| crystal | symmetry | case | theory | remark | result | experiment |
|---|---|---|---|---|---|---|
| Ni₅Pt | Pmmm, No. 47 | (110) face, 6.3 Å film | DFT (PBE) | - | workfunction 5.12 eV | - |
| PdPtSe₂S₂ | P1̄, No. 2 | neutral Pt_Se center (next to 2 Pd and 1 Se), 24-atom cell, from the pure elements | DFT (PBEsol) | doubtful: it includes the strain energy of another functional's geometry | energy of formation 1.66 eV | - |
| GaInPAs | P3m1, No. 156 | (112̄0) face, 8.1 Å film | DFT (PBE) | doubtful: it includes the strain energy of another functional's geometry | γ_surf 0.38 J/m2 | - |
| CdZn₂MgO₄ | Pm, No. 6 | - | DFT (PBE) | doubtful: it includes the strain energy of another functional's geometry | energy relative to the composition-weighted average of MgZn₃O₄ and MgCd₃O₄ in their Amm2 forms 23.75 meV atom⁻¹ | - |
| In3Ga3S3TeSe2 | - | sheet | DFT-LDA | doubtful: it includes the strain energy of another functional's geometry | E_form -0.51 eV per atom | - |
| LiCl | P63mc | (11-20) surface, 7.9 Å film | HSE06+D3(BJ) | - | calculated VBM–CBM gap 7.15 eV | bulk LiCl (Fm-3m): band gap 9.4 eV |
| MoSSe | - | sheet | r2SCAN meta-GGA | doubtful | conduction band minimum below the vacuum level 4.38 eV | - |
| ScInSe3 | P3m1 | sheet, 3 layers | PET-MAD-S 1.6+D3(BJ) (machine-learned potential) | - | cleavage energy Ecl 0.43 J/m2 | - |
| ordered Ta₀.₇₅Nb₀.₂₅N | C2, No. 5 | - | DFT (PBEsol) | doubtful | CBM effective mass 0.49 m_e | - |
| MnP-type chromium arsenide | - | (010) face, 5.4 Å film | r2SCAN meta-GGA | - | mean density of states in a window of roughly ±0.4 eV centred on EF 0.392 states/eV per atom; DOS spin polarization near EF 73.31 %; maximum spin magnetic moment on a single atom 3.170 μB | - |
| monoclinic gallia | - | - | WC | - | calculated smallest valence-to-conduction band gap at the same k-point 1.796 eV | smallest direct gap 4.9 eV (β, ARPES) |
| YNbO4 | P2/c | (001) surface, 7.9 Å film | MACE-MPA-0+D3(BJ) (machine-learned potential) | - | γ_surf 1.12 J/m2 | - |